Calculated properties

r2SCAN meta-GGA predicts that MgLiSn intermetallic [F-43m] (remark: without LO-TO splitting) has a maximum zone-center phonon frequency (no LO-TO splitting) of 392 cm-1.

MACE-MPA-0 (machine-learned potential) predicts that ordered InSb0.25As0.75 [P-43m] ((001) plane strained biaxially by +3%, remaining dimensions unchanged) (remark: without LO-TO splitting) has a maximum zone-center phonon frequency (no LO-TO splitting) of 181 cm-1.

SevenNet-0 (machine-learned potential) gives PbAl2HfO6 [R32] (remark: without LO-TO splitting) a maximum zone-center phonon frequency (no LO-TO splitting) of 780 cm-1.

PET-OMAD-S (machine-learned potential) gives lithium lead carbide (LiPb2C4) [Amm2] (remark: without LO-TO splitting) a maximum zone-center phonon frequency (no LO-TO splitting) of 1746 cm-1.

PET-MAD-S 1.6 (machine-learned potential) predicts that AgAl3 intermetallic [Pm-3m] (with the lattice vectors of CuAl3) (remark: without LO-TO splitting) has a maximum zone-center phonon frequency (no LO-TO splitting) of 378 cm-1.

DFT-LDA predicts that SrCaAsI [Pmm2] (remark: without LO-TO splitting) has a maximum zone-center phonon frequency (no LO-TO splitting) of 252 cm-1.

SevenNet-l3i5 (machine-learned potential) predicts that Mo2Ag2Cu [I4mm] (remark: without LO-TO splitting) has a maximum zone-center phonon frequency (no LO-TO splitting) of 267 cm-1.

GFN1-xTB (tight binding) gives ordered Ga0.75Al0.25As [P3m1] (remark: without LO-TO splitting) a maximum zone-center phonon frequency (no LO-TO splitting) of 329 cm-1.

PET-OMat-S (machine-learned potential) predicts that Ba2Zr2V3O12 [R-3] (remark: without LO-TO splitting) has a maximum zone-center phonon frequency (no LO-TO splitting) of 701 cm-1.

SevenNet-l3i5 (machine-learned potential) gives Y2GeSiO7 [Cm] (remark: without LO-TO splitting) a maximum zone-center phonon frequency (no LO-TO splitting) of 981 cm-1.

MACE-MPA-0 (machine-learned potential) gives Fe7Co intermetallic [P-6m2] (remark: without LO-TO splitting) a maximum zone-center phonon frequency (no LO-TO splitting) of 155 cm-1.

EAM (force field) gives CoPdCu intermetallic [P-3m1] (remark: without LO-TO splitting) a maximum zone-center phonon frequency (no LO-TO splitting) of 274 cm-1.

MACE-MPA-0 (machine-learned potential) predicts that titanium oxide (TiO2) [P42/mnm] (with the lattice vectors of SnO2) (remark: without LO-TO splitting) has a maximum zone-center phonon frequency (no LO-TO splitting) of 615 cm-1. As measured, unstrained TiO2 (rutile, P42/mnm) has a highest zone-centre phonon of 826 cm⁻¹ (single crystal, B2g mode).

DFT (PBE) predicts that HfSiO4 [F-43m] (remark: without LO-TO splitting) has a maximum zone-center phonon frequency (no LO-TO splitting) of 1050 cm-1. Measurements on HfSiO4 (I41/amd) find a highest zone-centre phonon of 1018 cm⁻¹ (Raman spectroscopy).

MACE-MPA-0 (machine-learned potential) gives SrAl2B2S7 [R32] (remark: without LO-TO splitting) a maximum zone-center phonon frequency (no LO-TO splitting) of 786 cm-1.

DFT (PBEsol) gives GaBNP [P3m1] (remark: without LO-TO splitting) a maximum zone-center phonon frequency (no LO-TO splitting) of 884 cm-1.

MACE-MPA-0+D3(BJ) (machine-learned potential) predicts that hexagonal GaS ((0001) plane strained biaxially by -1.5%) (remark: without LO-TO splitting) has a maximum zone-center phonon frequency (no LO-TO splitting) of 368 cm-1. Experimentally, unstrained GaS (layered hexagonal, P63/mmc) has a highest zone-centre phonon of 359 cm⁻¹ (Raman spectroscopy).

Tersoff (force field) gives ordered Si0.5Ge0.5 [Cm] (remark: without LO-TO splitting) a maximum zone-center phonon frequency (no LO-TO splitting) of 511 cm-1. Measurements on Si0.5Ge0.5 (diamond-type random alloy, Fd-3m) find a highest zone-centre phonon of 490 cm⁻¹ (film, 300 K, Raman scattering).

DFT-LDA predicts that Al3As2Sb [Imm2] (uniaxial strain ε = +0.8% along [100]) (remark: without LO-TO splitting) has a maximum zone-center phonon frequency (no LO-TO splitting) of 358 cm-1.

DFT (PBE) gives Sc5InN6 [P2/m] (+1% uniaxial strain along [010]) (remark: without LO-TO splitting) a maximum zone-center phonon frequency (no LO-TO splitting) of 618 cm-1.

DFT (PBE) predicts that AlRuO3 [Pm-3m] (remark: not the ground state; without LO-TO splitting) has a maximum zone-center phonon frequency (no LO-TO splitting) of 754 cm-1.

DFT (PBEsol) gives PbHgSeTe [P3m1] (remark: without LO-TO splitting) a maximum zone-center phonon frequency (no LO-TO splitting) of 145 cm-1.

GFN1-xTB (tight binding) gives a two-dimensional (2D) nanosheet of WMoS2Se2 (+3.2% uniaxial strain along the shortest lattice vector) (remark: without LO-TO splitting) a maximum zone-center phonon frequency (no LO-TO splitting) of 386 cm-1.

r2SCAN meta-GGA predicts that a sheet of MoSSe (+4.8% biaxial strain in its plane) (remark: without LO-TO splitting) has a maximum zone-center phonon frequency (no LO-TO splitting) of 410 cm-1.